Simulation summary

Crystal	Symmetry	Case	Method	Atomic volume [Å^3/atom]	experiment
Fe₂Co₂Al₇	C2/m	-	GGA-PBEsol	12.9	-
Zn5CdSnO8	Immm	-	rSCAN	11.2	-
Fe2Pt3Co7	C2/m	-	r²SCAN+rVV10	12.2	-
Cs₂AgBiBr₆ double perovskite	-	-	TPSS	37.6	-
YAl₅B₂N₈	P3m1	-	r²SCAN	10.1	-
ordered HgBeSe₀.₅Te₁.₅	P3m1	-	r²SCAN	27.4	-
AlAu5P	P4/mmm	-	PET-OMat-S (machine-learned potential)	18.0	-
MgTa₂O₆	P4₂/mnm	-3% strain applied along the [110] axis	r²SCAN+SOC	11.1	unstrained MgTa2O6 (P42/mnm): volume = 11.38 Å³/atom (diffraction)
CuCoSnTe₄	Imma	-	BEEF-vdW	27.3	-
Ti₄Ag₃	I4/mmm	-	GAM	18.0	-
SnWSe₄	P2/m	-	r²SCAN+rVV10	24.1	-
Cu₂ZnGeTe₃Se	Cm	ordered P1 structure with 50% unlike-atom pairs	GGA-PBEsol	25.3	-